Computed values

With PET-OMat-S (machine-learned potential), we obtain for calcite CaCO3 (-0.8% biaxial strain parallel to (0001)) a volume of 12.6 Å³ per atom. In experiments on unstrained CaCO3 (R-3c), the volume is 12.26 Å³/atom (diffraction).